{"formula": "MoIrNi", "sg": "P21/m", "case": "-0.5% biaxial strain in the (001) plane", "xc": "r2SCAN meta-GGA", "lattice constant a [Å]": 4.588, "lattice constant b [Å]": 4.290, "lattice constant c [Å]": 4.657, "density [g/cm³]": 14.41, "mean distance to the nearest neighbour [Å]": 2.585, "shortest distance from Ni to its first shell of neighbours [Å]": 2.575}
{"formula": "Y2MnS4", "sg": "Fd-3m", "case": "+2% uniaxial strain along [001]", "xc": "HSE06 hybrid DFT", "calculated band gap [eV]": 1.94}
{"formula": "triclinic Zn₅CdS₂Se₄", "sg": "P1, No. 1", "xc": "Stillinger-Weber (force field)", "shear modulus (Hill average) [GPa]": 33.03, "Young's modulus (Hill average) [GPa]": 86.06, "Poisson's ratio (Hill average)": 0.303, "longitudinal speed of sound in a polycrystal [km/s]": 4.827, "transverse speed of sound in a polycrystal [km/s]": 2.568, "elastic Debye temperature [K]": 302.0}
{"formula": "orthorhombic Co₈ZnInAl₆", "sg": "Fmmm, No. 69", "xc": "MACE-MPA-0 (machine-learned potential)", "formation energy [eV/atom]": -0.41}
{"formula": "tetragonal HfCo₄Ge₆", "sg": "I-42m, No. 121", "case": "under uniaxial strain of +1% in the [110] direction, other dimensions fixed", "xc": "r2SCAN meta-GGA", "mean distance to the nearest neighbour [Å]": 2.345, "shortest distance from Hf to its first shell of neighbours [Å]": 2.784, "longest distance from Hf to its first shell of neighbours [Å]": 3.473}
{"formula": "tetragonal ZrVCu₂Sn₄", "sg": "P4mm, No. 99", "xc": "DFT (PBEsol)", "formation energy [eV/atom]": -0.14}
{"formula": "tetragonal SrPdCuAsSb", "sg": "P4/nmm, No. 129", "xc": "DFT (PBEsol)", "remark": "doubtful", "density of states within about 0.2 eV of the Fermi level [states/eV per atom]": 0.381}
{"formula": "CoPtNi2Si4", "sg": "I4mm", "case": "-2.4% biaxial strain in the (001) plane", "xc": "r2SCAN meta-GGA", "density of states within about 0.2 eV of the Fermi level [states/eV per atom]": 0.293, "energy relative to the unstrained cell [meV/atom]": 14.82, "mean in-plane stress, positive in tension [GPa]": -8.722}
{"formula": "Y5LiIn4", "sg": "P4/mmm", "case": "at 2 GPa", "xc": "DFT (PBEsol)", "density of states within about 0.2 eV of the Fermi level [states/eV per atom]": 0.664}
{"formula": "rhombohedral RbLaSe₂", "sg": "R-3m, No. 166", "case": "at the lattice parameters of RbLaS₂", "xc": "sX-LDA", "mean electron effective mass [m_e]": 0.45}
{"formula": "monoclinic Cu₄Ag₂PdIn₃Sn₂", "sg": "Pm, No. 6", "case": "+2% strain applied along the [001] axis", "xc": "DFT (PBEsol)", "calculated band gap [eV]": 0.00}
{"formula": "Mo2WCo5Ni4", "sg": "Pmm2", "xc": "SevenNet-l3i5 (machine-learned potential)", "volume [Å³/atom]": 11.8}
{"formula": "monoclinic ordered NbPtS₃Te₀.₅Se₀.₅", "sg": "Cm, No. 8", "xc": "DFT-LDA", "remark": "doubtful: it includes the strain energy of another functional's geometry", "formation energy [eV/atom]": -0.68}
{"formula": "monoclinic strontium iron niobate", "sg": "C2/m, No. 12", "case": "-1.2% strain applied along the [010] axis", "xc": "HSE06 hybrid DFT", "remark": "not the ground state", "largest spin moment on one atom [μB]": 4.181, "energy relative to the unstrained cell [meV/atom]": 1.453, "uniaxial stress, positive in tension [GPa]": -3.113}
{"formula": "monoclinic CdHfNbC", "sg": "P2/m, No. 10", "xc": "r2SCAN+SOC", "volume [Å³/atom]": 16.5}
{"formula": "Tl2LiAlH6", "sg": "Fm-3m", "xc": "SevenNet-l3i5 (machine-learned potential)", "lowest optical phonon at the zone centre (negative if imaginary) [cm⁻¹]": -111.2}
{"formula": "BaSnCuSe3", "sg": "P21/m", "xc": "r2SCAN meta-GGA", "lattice constant a [Å]": 8.910, "lattice constant b [Å]": 4.193, "lattice constant c [Å]": 9.076, "density [g/cm³]": 5.666, "mean distance to the nearest neighbour [Å]": 2.716, "β of the conventional cell [°]": 105.8}
{"formula": "orthorhombic C₄H₁₀N₂O₄", "sg": "P2₁2₁2₁, No. 19", "case": "ε_biax = -0.5% in the (001) plane", "xc": "EV93", "hole mass (harmonic mean over directions) [m_e]": 5.215}
{"formula": "monoclinic Co₄In₃Sn₃", "sg": "P2/c, No. 13", "xc": "PET-OMat-S (machine-learned potential)", "formation energy [eV/atom]": 0.00}
{"formula": "wurtzite-derived beta-copper(I) gallium oxide", "case": "ε_biax = -2.4% in the (010) plane", "experimental value": "unstrained CuGaO2 (Pna21): band gap 1.47 eV (powder, diffuse reflectance absorption edge)", "xc": "DFT (PBEsol)", "remark": "doubtful: the gap is so narrow that the bands may be crossed or inverted", "calculated smallest direct gap [eV]": 0.122}
{"formula": "cubic TiAgF₆", "sg": "Fm-3m, No. 225", "xc": "PET-MAD-S 1.6 (machine-learned potential)", "lowest optical phonon at the zone centre (negative if imaginary) [cm⁻¹]": -64.31}
{"formula": "trigonal Cs₃H₂F", "sg": "P-3m1, No. 164", "xc": "G0W0+BSE", "median energy of the optical transitions [eV]": 8.207}
{"formula": "rhombohedral CaMn₃SiGe₃O₁₂", "sg": "R-3, No. 148", "xc": "HSE06 hybrid DFT", "remark": "not the ground state", "net magnetic moment [μB/atom]": 0.75}
{"formula": "rhombohedral Al₄NAs₂Sb", "sg": "R3m, No. 160", "xc": "DFT (PBEsol)", "remark": "doubtful: differences from other cells or methods may come from unequal k-meshes, smearings or other settings", "density of states within about 0.2 eV of the Fermi level [states/eV per atom]": 0.114}
{"formula": "tetragonal Sc₃PtAu₂", "sg": "P4/mmm, No. 123", "xc": "OFR2", "density of states within about 0.2 eV of the Fermi level [states/eV per atom]": 0.641}
{"formula": "trigonal W₂PtCo₂Si₄", "sg": "P3m1, No. 156", "xc": "TASK", "density of states within about 0.2 eV of the Fermi level [states/eV per atom]": 0.479}
{"formula": "rhombohedral manganous sulfide", "sg": "R-3m, No. 166", "xc": "r2SCAN+rVV10", "net magnetic moment [μB/atom]": 0.00}
{"formula": "rhombohedral NaBrF₂", "sg": "R-3m, No. 166", "case": "ε_biax = -3.6% in the (0001) plane", "xc": "PET-OMat-S (machine-learned potential)", "energy relative to the unstrained cell [meV/atom]": 6.772, "mean in-plane stress, positive in tension [GPa]": -1.683}
{"formula": "SrVSbO6", "sg": "P-1", "case": "P-1 order with 33% unlike pairs", "xc": "r2SCAN meta-GGA", "density [g/cm³]": 4.702, "mean distance to the nearest neighbour [Å]": 1.890, "lattice constant a [Å]": 5.208, "lattice constant b [Å]": 7.293, "lattice constant c [Å]": 7.517}
{"formula": "Cs2H2SSe", "sg": "P1", "xc": "DD-RSH-CAM", "calculated band gap [eV]": 5.45}
{"formula": "AgScSeS", "sg": "R3m", "xc": "HSEsol", "calculated band gap [eV]": 2.04}
{"formula": "Ge2Sn2S3Te", "sg": "Cm", "xc": "DFT (PBEsol)", "density [g/cm³]": 5.376, "mean distance to the nearest neighbour [Å]": 2.649, "lattice constant a [Å]": 13.59, "lattice constant b [Å]": 4.007, "lattice constant c [Å]": 6.984, "β of the conventional cell [°]": 99.86}